Computed values

Formula	Space group	Method	Average volume per atom [Å³ per atom]	expt.
Ba2As	R-3m	LDA	48.0	Ba2As (I4/mmm): volume 38.07 Å³/atom (diffraction)
tetragonal CaY2Sb2Te3	I4/mmm, tetragonal	r²SCAN	30.2	-
rhombohedral RbScTe2	R-3m, rhombohedral	r²SCAN	34.3	-
cubic ScZrTc2	Fm-3m, cubic	r²SCAN	17.2	-
rhombohedral ordered BSe0.5S0.5	R3m, rhombohedral	r²SCAN+rVV10	15.0	-
rhombohedral Li2ZnMo2N4	R-3m, rhombohedral	r²SCAN	10.9	-
BaPb2Sb2	R3m	r²SCAN+rVV10	37.0	-
monoclinic Ga2(HPO3)3·4H2O	P2_1, monoclinic	r²SCAN	10.1	volume 10.00 Å³/atom (293 K, diffraction)
tetragonal PdPtS2	P4_2/m, tetragonal	r²SCAN	17.3	-
orthorhombic YBC	Cmcm, orthorhombic	r²SCAN	13.0	-
rhombohedral NaOsAlH6	R3, rhombohedral	r²SCAN	7.9	-
monoclinic Na2Zr5Se8	C2/m, monoclinic	r²SCAN	22.3	-
monoclinic K2CaZrO4	C2/m, monoclinic	r²SCAN	15.1	-
NaVN2	I-42d	r²SCAN	13.4	-
monoclinic RbSO2F	P2_1/m, monoclinic	r²SCAN	19.2	volume 19.46 Å³/atom (diffraction)
orthorhombic LiGeAsTe	Pca2_1, orthorhombic	r²SCAN	26.4	-